- Li3Mn3SbO8 (C2/m): LAK (remark: doubtful: it includes the strain energy of another functional's geometry) E_form -2.09 eV per atom
- BiSbSe2 (P3m1, trigonal): PET-OMat-S+D3(BJ) (machine-learned potential) E_form -0.29 eV per atom
- CuNi2AuSn2 (P-3m1, trigonal): PET-OMat-S (machine-learned potential) (remark: without LO-TO splitting) highest Γ-point phonon frequency 188 cm^-1
- GeSi4 (R3m), +1.5% uniaxial strain along [11-20]: Tersoff (force field) V/N 20.7 Å³/atom
- TaVC (P3m1): PET-OMat-S (machine-learned potential) C44 72.58 GPa, Poisson's ratio (Hill) 0.312, longitudinal wave speed c_L in a polycrystal 5.663 km/s, transverse wave speed c_T in a polycrystalline solid 2.959 km/s, Debye temperature (elastic) 425.0 K
- defect chalcopyrite CdAl2Te4, -3% biaxial strain in the (001) plane: RPBE+D3 calculated energy gap 1.49 eV
- HfNbSeSTe2, 2D sheet, +4.8% uniaxial strain in its plane, at right angles to a shortest lattice vector: LDA work function 5.01 eV
- CsRbCl8 (Pc), +0.75% biaxial strain in the (100) plane: MACE-MPA-0 (machine-learned potential) strain energy 0.075 meV atom⁻¹, average in-plane stress (tensile positive) 0.035 GPa
- ZrMn4Al8 (I4/mmm, tetragonal): r²SCAN (remark: doubtful: it includes the strain energy of another functional's geometry) E_form -0.26 eV per atom
- LiBi2NbO6 (Pm, monoclinic): PBEsol calculated smallest direct gap 2.727 eV
- CuSnO2 (P4mm, tetragonal), -1.2% biaxial strain in the (001) plane: PBE+D3(BJ) (remark: doubtful) density of states within about 0.2 eV of the Fermi energy 0.306 states/eV per atom, Fermi-surface average of v_F 4.217 10⁵ m/s, average in-plane stress (tensile positive) -2.549 GPa
- AuGaAl (F-43m, cubic): SCAN (remark: doubtful: it includes the strain energy of another functional's geometry) E_form -0.55 eV per atom
- MnFePtNi9 (P3m1, trigonal), -1.6% biaxial strain in the (0001) plane: PBEsol V/N 10.8 Å³/atom
- SnPb3C2Ge2 (Pmm2, orthorhombic): MACE-MPA-0 (machine-learned potential) E_form 0.79 eV per atom
- RbAlSiO4 (P63, hexagonal), +1.5% uniaxial strain along [11-20]: PBE (remark: doubtful) hole eff. mass (directional harmonic avg.) 1.918 mₑ
- hexagonal diamond silicon: PBE V/N 20.4 Å³/atom; vs lab value: Si (Fd-3m): volume = 20.02 Å³/atom (diffraction)
- famatinite-type Ga0.75Al0.25As, +1.5% biaxial strain in the (100) plane, other dimensions held: optB86b-vdW calculated smallest direct gap 0.506 eV; vs lab value: Ga0.75Al0.25As (alloy, F-43m): band gap = 1.81 eV (film, 300 K, direct, reflectivity)
- ordered Ga0.5Al0.5N (P3m1, trigonal), -1.5% biaxial strain in the (0001) plane, other dimensions held: MS2 calculated energy gap 2.75 eV
- Nb4Co7Cu (P2/m, monoclinic), +0.5% uniaxial strain along [001]: PBE density of states within about 0.4 eV of the Fermi energy 1.528 states/eV per atom, strain energy 0.240 meV atom⁻¹, σ_uniaxial (tensile > 0) 1.133 GPa
- Mg2CuGeO4 (Cm, monoclinic): LDA density of states within about 0.2 eV of the Fermi energy 0.323 states/eV per atom
- zinc-blende ZnS: PW91 calculated smallest direct gap 1.971 eV; vs lab value: band gap = 3.54 eV (zincblende, 300 K, direct)
- Nb6InPb (Pm-3), +3% biaxial strain in the (001) plane, other dimensions held: PBEsol mean NN distance 2.718 Å, shortest In–X distance (X in the first shell) 2.983 Å, longest In bond length in the first coordination shell 3.020 Å
- wurtzite indium phosphide: PET-OMat-S (machine-learned potential) C44 26.95 GPa
- Pb3SnTi2O9 (Cm), -0.5% uniaxial strain along [010]: LDA+U (remark: doubtful: the cell may not be fully relaxed) hole eff. mass (directional harmonic avg.) 0.571 mₑ